DFT results

| Crystal | Space group | Method | E_form [eV per atom] | experiment |
|---|---|---|---|---|
| ZnAs2 | P21/c | SCAN | -0.19 | formation enthalpy -73.61 kJ/mol (emf of a molten-salt cell) |